Calculated properties

NiRhF8 (P-1)
functional: r2SCAN+U
net magnetic moment μ: 0.1 μB/atom

B3C2N3 (#44)
functional: r2SCANh
net magnetic moment μ: 0.0 μB/atom

Sc2Mg7Ti2Ni3 (#123)
functional: PBE
net magnetic moment μ: 0.0 μB/atom

MgCrTi2O6 (#1)
functional: r2SCAN+U
net magnetic moment μ: 0.0 μB/atom

Na4SO5 (#15)
functional: r²SCAN
net magnetic moment μ: 0.0 μB/atom

V2PtC (#194)
functional: r²SCAN
net magnetic moment μ: 0.0 μB/atom

Sm3Fe4ThO12 (#1)
functional: HSE06
remark: 4f moments left out
net magnetic moment μ: 0.1 μB/atom

CrFeCoSi (#216)
functional: PBE
net magnetic moment μ: 0.8 μB/atom
experiment: CrFeCoSi (alloy, Fm-3m): saturation moment per atom 0.705 μB (saturation magnetization)

froodite (PdBi2)
functional: r²SCAN
net magnetic moment μ: 0.0 μB/atom

PbBiF6 (#225)
functional: r²SCAN
net magnetic moment μ: 0.0 μB/atom

LiFeSe2 (#33)
functional: r2SCAN+rVV10
net magnetic moment μ: 0.0 μB/atom

TaW (#221)
functional: r²SCAN
net magnetic moment μ: 0.0 μB/atom